First-principles data

Within r²SCAN, CsNbF₃ (space group Pm3̄m, No. 221) (remark: doubtful: the cells may be in different spin or electronic states, so their differences needn't come from the stated change) is found to have a highest Γ-point phonon frequency of the simulation cell of 425.4 cm^-1.

Within LDA (VWN), InAl3P3As (space group Pmm2) is found to have a computed minimum direct band gap of 1.446 eV.

Within revTPSS, AgAlSe₂ (silver aluminum diselenide) (space group P3m1, No. 156) (+0.75% uniaxial strain along [1-100]) is found to have an atomic volume of 21.3 Å³/atom. Experiment gives unstrained AgAlSe2 (I-42d) a volume of 23.83 Å³/atom (diffraction).

RhPt₂Sn₂ (space group P3̄m1, No. 164) was studied in r²SCAN, where its formation energy from the elements equals -0.35 eV atom⁻¹.

TiV (space group Imma) was studied in LAK, where its atomic volume equals 16.0 Å³/atom.

Pd₄Ge (space group Cmmm, No. 65) was studied in HSE, where its density of states within about 0.2 eV of the Fermi energy equals 0.273 states/eV per atom, its G_VRH equals 51.87 GPa, its polycrystalline Young's modulus (Hill) equals 140.2 GPa, its Poisson's ratio (Voigt–Reuss–Hill average) equals 0.352, its polycrystalline P-wave velocity equals 4.651 km/s and its transverse acoustic velocity vT in polycrystalline form equals 2.224 km/s.

Within r²SCAN, TiAl (titanium monoaluminide) (space group Pm3̄m, No. 221) (on the lattice of FeAl) (remark: without LO-TO splitting) is found to have a highest phonon wavenumber at q = 0 (without LO–TO splitting) of 495 cm^-1.

Within r²SCANh+SOC, Ba₂CuAgCd₂S₅ (space group Cm, No. 8) (+1.5% biaxial strain in the (001) plane) is found to have a computed band gap of 1.92 eV.